Computed values

According to r²SCAN, Cr3Fe in Cmcm (remark: doubtful) has a longest distance from Fe to its first shell of neighbours of 2.907 Å.

At the MACE-MPA-0 (machine-learned potential) level, GeTiO3 in Amm2 shows a lowest optical phonon at the zone centre (negative if imaginary) of -204.4 cm⁻¹.

At the r²SCAN level, hexagonal GdO3Ti in P63/mmc, no. 194 shows a net magnetic moment of 1.4 μB per atom. In experiments on GdO3Ti (Pnma), the net moment is 1.2 μB/atom (by magnetometry, on a single crystal).

According to MACE-MPA-0 (machine-learned potential), orthorhombic Ag7In in Fmmm, no. 69 has a shear modulus (Hill average) of 22.29 GPa, a Young's modulus (Hill average) of 60.87 GPa, a Poisson's ratio (Hill average) of 0.366, a longitudinal speed of sound in a polycrystal of 3.282 km/s, a transverse speed of sound in a polycrystal of 1.511 km/s and an elastic Debye temperature of 191.7 K.

At the HSE level, orthorhombic AsCu3S2Se2 in Fmm2, no. 42 (+1.6% biaxial strain in the (100) plane) shows a density of states within about 0.2 eV of the Fermi level of 0.021 states/eV per atom.

At the MACE-MPA-0 (machine-learned potential) level, orthorhombic Al6NbRh2 in Fmmm, no. 69 shows a formation energy of -0.6 eV per atom.

At the evGW0@r²SCAN level, monoclinic AsGa2P in Cm, no. 8 (+3% biaxial strain in the (010) plane) shows a calculated smallest direct gap of 1.632 eV. As measured, GaP0.5As0.5 (alloy, F-43m) has a smallest direct gap of 2.04 eV (polycrystal, 1e+17 carriers per cm³, 300 K, electroreflectance).

At the PET-OMat-S (machine-learned potential) level, orthorhombic AsCs4Hg2Sb in Amm2, no. 38 shows a formation energy of -0.3 eV per atom.

According to GGA-PBEsol, chalcopyrite cadmium tin arsenide has a formation energy of -0.1 eV per atom. As measured, it has a formation enthalpy of -60.7 kJ/mol.

According to rVV10, gamma-palladium(II) chloride has a mean electron effective mass of 0.63 electron masses.

At the GGA-PBEsol level, orthorhombic Ag3KS2Se2Zr in Cmm2, no. 35 (+3% biaxial strain in the (001) plane, other dimensions held) shows a calculated band gap of 1.1 eV.

According to MS1, orthorhombic tin(II) bromide (SnBr2) in Pnma, no. 62 (-3% uniaxial strain along [001]) (remark: doubtful) has a hole mass (harmonic mean over directions) of 0.820 m_e.

At the GGA-PBEsol level, rhombohedral Co3Cr2Sn2 in R3m, no. 160 (+1% biaxial strain in the (0001) plane) shows a net magnetic moment of 0.7 μB per atom.

At the HISS level, cubic niobium-tin shows a calculated band gap of 0.0 eV. In the lab, Nb3Sn (Pm-3n) shows a band gap of 0 eV (A15, a metal, no gap).

According to r²SCAN, monoclinic Cr2FeTe4 in C2/m, no. 12 (remark: doubtful: it includes the strain energy of another functional's geometry) has a formation energy of -0.2 eV per atom.

At the MACE-MPA-0 (machine-learned potential) level, orthorhombic LaNiO3 in Imma, no. 74 shows a volume of 12 Å³ per atom. In experiments on LaNiO3 (R-3c), the volume is 11.25 Å³/atom (diffraction).

At the BLYP level, trigonal Co3Mn5Nb3Zn in P3m1, no. 156 (+1.5% uniaxial strain along [0001]) shows a calculated band gap of 0.0 eV.

At the MS2 level, tetragonal hafnium monosulfide (HfS) in I41md, no. 109 shows a calculated smallest direct gap of 0.196 eV.

At the GGA-PBEsol level, orthorhombic Li2PdS2 in Cmc21, no. 36 shows a mean electron effective mass of 0.63 electron masses.

According to MS-PBEl, trigonal Ag2CoCu3 in P3m1, no. 156 has a net magnetic moment of 0.3 μB per atom.

According to HSE, triclinic NaC9H7O7 in P-1, no. 2 (-1% uniaxial strain along [001]) (remark: doubtful) has a hole mass (harmonic mean over directions) of 2.381 m_e.

According to TM, MoPt2 in Immm (at 4 GPa) has a volume of 15 Å³ per atom. Experiment gives MoPt2 (Immm) at ambient pressure a volume of 15.06 Å³/atom (diffraction).

According to HSE, tetragonal Co2Ge2Np in I4/mmm, no. 139 has a net magnetic moment of 0.7 μB per atom.

According to GGA-PBEsol, rhombohedral WZr6 in R-3, no. 148 has a volume of 21 Å³ per atom.